Simulation summary

MACE-MPA-0 (machine-learned potential) run on Al2BIn2N5 [R3m] finished: C11 = -285.6 GPa, C12 = 633.7 GPa, C13 = 85.80 GPa, C33 = 361.9 GPa, C44 = 33.24 GPa
PBEsol run on Cu4RuTa [F-43m] finished: near-Fermi-level density of states (DOS, window half-width ≈ 0.2 eV) = 0.633 states/eV per atom, Voigt–Reuss–Hill shear modulus = 86.91 GPa, modulus of elasticity (Hill average) = 231.1 GPa, C11 = 370.0 GPa, C12 = 154.4 GPa, C44 = 75.21 GPa
HSE06 run on AsB4PSb2 [Amm2], biaxial ε_∥ = -0.75%, (010) plane finished: calculated energy band gap = 1.22 eV
r²SCAN run on CuPdSr2 [R3m] finished: average volume per atom = 32.3 Å3/atom
r²SCAN run on Rb2Cd2F4BrCl [I4mm] finished: ε_s = 5.1
r2SCAN+D3(BJ) run on 1T-TiTe2 [P-3m1] finished: average volume per atom = 27.0 Å3/atom [measured: volume = 26.76 Å³/atom (diffraction)]
evGW0@PBEsol run on zincblende GeSi finished: calculated energy band gap = 1.09 eV [measured: Si0.5Ge0.5 (alloy, amorphous): optical gap = 1.45 eV (film, hydrogenated a-Si,Ge:H, about 50 at.% Ge, glow discharge, Tauc plot)]
BLYP run on Cs2HgSe4Si [I-42m] finished: formation energy per atom = -0.92 eV per atom
r2SCAN+D3(BJ) run on 1T-TaS2 [P-3m1], +2.4% biaxial strain in the (0001) plane (remark: without LO-TO splitting) finished: highest optical phonon frequency at Γ = 370 cm-1 [measured: unstrained TaS2 (2H, P63/mmc): highest zone-centre phonon = 400 cm⁻¹ (Raman spectroscopy)]
HSE06 run on MgPb2Se4Sn [P2/m] finished: calculated energy band gap = 0.18 eV
EAM (force field) run on AgAl5 [C2/m] finished: lowest q = 0 optical phonon frequency ν_opt (minus sign if imaginary) = 95.82 cm-1
PET-OMat-S (machine-learned potential) run on N3Ta4 [I4/mmm], +0.8% uniaxial deformation along [001] finished: ΔE vs. the undeformed cell = 1.163 meV per atom, uniaxial stress (tension positive) = 3.926 GPa
PET-OMat-S (machine-learned potential) run on NbNi4 [I4/m] (remark: without LO-TO splitting) finished: highest optical phonon frequency at Γ = 241 cm-1
MACE-MPA-0 (machine-learned potential) run on GaH2K [Cmcm] finished: bulk modulus = 19 GPa
HSE12s+SOC run on RbTlO [R3m] finished: calculated energy band gap = 1.87 eV
LDA run on Ag3VTe4 [P-43m] finished: calculated energy band gap = 0.46 eV
N12 run on AlCuGaHf [Pmmm] finished: average volume per atom = 15.5 Å3/atom
HSEsol run on CGe3HfSi3 [Pmm2] (remark: without LO-TO splitting) finished: highest optical phonon frequency at Γ = 699 cm-1
BEEF-vdW run on Sn2GeSiAs4 [I-42m] finished: near-Fermi-level density of states (DOS, window half-width ≈ 0.2 eV) = 0.447 states/eV per atom
PET-OMat-S (machine-learned potential) run on BIn4Sb5 [R3m] finished: average volume per atom = 32.8 Å3/atom
r²SCAN run on Cs2KRbS2 [P-4m2] finished: ρ_calc = 3.044 g/cc, mean nearest-neighbor separation = 3.421 Å, a-axis lattice constant = 5.597 Å, c = 7.915 Å, average distance between Rb and its 4 nearest neighbours = 3.448 Å, average distance between Cs and its 4 nearest neighbours = 3.428 Å
PBEsol run on BP2Ru3Sc3 [P-62m] finished: lowest q = 0 optical phonon frequency ν_opt (minus sign if imaginary) = 168.7 cm-1, basal-plane resistivity due to electron-phonon scattering at 300 K = 133.3 μΩ cm, c-axis electron-phonon resistivity at 300 K = 15.09 μΩ cm, electron-phonon interaction constant lambda = 0.239, electron mean free path (EMFP) at 300 K = 8.271 nm
r²SCAN run on AgTi2 [I4/mmm], under uniaxial strain of +2% in the [100] direction, other dimensions fixed finished: mean nearest-neighbor separation = 2.844 Å, minimum first-shell distance around Ti = 2.805 Å, longest Ti bond length in the first coordination shell = 3.001 Å
HSE06 run on As2Ca3La3PS3 [Cm] finished: average volume per atom = 26.5 Å3/atom